BiTeO3I (P21/c), Pb substituting for Bi, 1 in 4 by HSE06+D3(BJ) -> calculated largest spacing between adjacent energy levels near the Fermi level 2.520 eV, calculated ε(lowest unoccupied) − ε(highest occupied) 0.000 eV, cell spin magnetic moment 1 Bohr magnetons, maximum local spin moment 0.209 Bohr magnetons
wurtzite cadmium selenide (P6$_{3}$mc, no. 186), Mo$_{Cd}$ center, 1 in 18 by HSE06 hybrid DFT (remark: doubtful) -> calculated largest spacing between adjacent energy levels near the Fermi level 1.181 eV, cell spin magnetic moment 2 Bohr magnetons, maximum local spin moment 1.840 Bohr magnetons [experiment: undoped CdSe (P63mc): band gap = 1.7 eV (300 K)]
Cd$_{3}$Zn$_{14}$AuSe$_{12}$Te$_{6}$ (Cm, no. 8) by DFT (PBEsol) -> calculated largest spacing between adjacent energy levels near the Fermi level 0.464 eV, calculated ε(lowest unoccupied) − ε(highest occupied) 0.000 eV
double perovskite Sr2AlTaO6 (Fm-3m), Ag substituting for Ta, 1 in 4 by HSE06 hybrid DFT -> calculated largest spacing between adjacent energy levels near the Fermi level 3.340 eV, calculated ε(lowest unoccupied) − ε(highest occupied) 1.789 eV
Sr$_{2}$SnO$_{4}$ (strontium orthostannate) (Cmce, no. 64), Pd$_{Sn}$ center, 1 in 4 by HISS -> calculated largest spacing between adjacent energy levels near the Fermi level 4.588 eV, calculated ε(lowest unoccupied) − ε(highest occupied) 4.588 eV [experiment: undoped Sr2SnO4 (Cmce): optical gap = 4.6 eV (roughly, at an unstated temperature, by optical absorption)]
magnesium lead sulfide (MgPb$_{2}$S$_{3}$) (P$\bar{3}$m1, no. 164), Sb$_{S}$ center (next to 3 Mg and 3 Pb), 1 in 12 by DFT (PBEsol) -> calculated largest spacing between adjacent energy levels near the Fermi level 0.292 eV, calculated ε(lowest unoccupied) − ε(highest occupied) 0.000 eV
Cs2AgNbSe4 (Fddd), Nb-site Sn, 1/4 substitution by revM06 (remark: doubtful: the run may have ended in a false, metastable or unconverged electronic or spin state) -> calculated largest spacing between adjacent energy levels near the Fermi level 2.956 eV, calculated ε(lowest unoccupied) − ε(highest occupied) 0.000 eV, maximum local spin moment 0.130 Bohr magnetons
GeSi7 (P1), Sb substituting for Si (site 6 of 14), 1 in 28 by revTPSS -> calculated largest spacing between adjacent energy levels near the Fermi level 0.421 eV, calculated ε(lowest unoccupied) − ε(highest occupied) 0.000 eV